First-principles data

compound; symmetry; method; result; observed
Zn3BeTe4; I-42m; r2SCAN+rVV10; "highest phonon frequency 448 cm-1; highest longitudinal phonon frequency at gamma 448 cm-1; mean phonon frequency 165 cm-1; Debye temperature of the mean phonon frequency 316 K; widest phonon gap 214 cm-1; zero point energy 30.7 meV/atom"; -
Zn2GeSiN4; I-42m; r2SCAN; "highest phonon frequency 882 cm-1; highest longitudinal phonon frequency at gamma 882 cm-1; mean phonon frequency 456 cm-1; Debye temperature of the mean phonon frequency 875 K; widest phonon gap 54 cm-1; zero point energy 84.8 meV/atom"; -
AgIrS2; P2_1/m; r2SCAN; "highest phonon frequency 427 cm-1; mean phonon frequency 229 cm-1; Debye temperature of the mean phonon frequency 439 K; widest phonon gap 86 cm-1; zero point energy 42.6 meV/atom; isochoric specific heat at 298 K 0.242 J/(g K)"; -
BN (boron nitride); P-6m2; r2SCAN+rVV10; "highest phonon frequency 1622 cm-1; highest longitudinal phonon frequency at gamma 1622 cm-1; mean phonon frequency 841 cm-1; Debye temperature of the mean phonon frequency 1614 K; widest phonon gap 18 cm-1; zero point energy 156.4 meV/atom"; BN (zincblende, F-43m): zone-centre LO phonon = 161.6 meV, or 1303 cm⁻¹ (single crystal, 300 K, 633 nm laser light), Debye temperature = 1700 K (derived from infrared spectrum, infrared spectroscopy)
AlNbO4 (aluminum niobate); P2/c; r2SCAN; "highest phonon frequency 882 cm-1; highest longitudinal phonon frequency at gamma 875 cm-1; mean phonon frequency 431 cm-1; Debye temperature of the mean phonon frequency 826 K; widest phonon gap 0 cm-1; zero point energy 80.1 meV/atom"; -
GaMoO3; C2/c; r2SCAN+U; "highest phonon frequency 816 cm-1; highest longitudinal phonon frequency at gamma 803 cm-1; mean phonon frequency 374 cm-1; Debye temperature of the mean phonon frequency 717 K; widest phonon gap 31 cm-1; zero point energy 69.5 meV/atom"; -
Ni3Pt; I4/mmm; r2SCAN; "highest phonon frequency 277 cm-1; mean phonon frequency 179 cm-1; Debye temperature of the mean phonon frequency 343 K; widest phonon gap 0 cm-1; zero point energy 33.2 meV/atom; isochoric specific heat at 298 K 0.251 J/(g K)"; -
Fe12O13; P1; r2SCAN+U; "highest phonon frequency 576 cm-1; highest longitudinal phonon frequency at gamma 564 cm-1; mean phonon frequency 300 cm-1; Debye temperature of the mean phonon frequency 576 K; widest phonon gap 0 cm-1; zero point energy 55.8 meV/atom"; -
CaNiGe2; Cmcm; r2SCAN; "highest phonon frequency 276 cm-1; mean phonon frequency 166 cm-1; Debye temperature of the mean phonon frequency 319 K; widest phonon gap 0 cm-1; zero point energy 30.9 meV/atom; isochoric specific heat at 298 K 0.385 J/(g K)"; -
Ag2InBS4; I-4; r2SCAN; "highest phonon frequency 625 cm-1; highest longitudinal phonon frequency at gamma 621 cm-1; mean phonon frequency 238 cm-1; Debye temperature of the mean phonon frequency 456 K; widest phonon gap 164 cm-1; zero point energy 44.2 meV/atom"; -
SmNiGa2; Cmmm; r2SCAN; "highest phonon frequency 306 cm-1; mean phonon frequency 148 cm-1; Debye temperature of the mean phonon frequency 284 K; widest phonon gap 0 cm-1; zero point energy 27.5 meV/atom; isochoric specific heat at 298 K 0.273 J/(g K)"; -
Sb2Se3 (antimony selenide); P2_1/c; r2SCAN+rVV10; "highest phonon frequency 234 cm-1; mean phonon frequency 121 cm-1; Debye temperature of the mean phonon frequency 231 K; widest phonon gap 26 cm-1; zero point energy 22.4 meV/atom; isochoric specific heat at 298 K 0.251 J/(g K)"; Sb2Se3 (Pnma): Debye temperature = 177.1 K (calorimetric, PPMS relaxation calorimetry)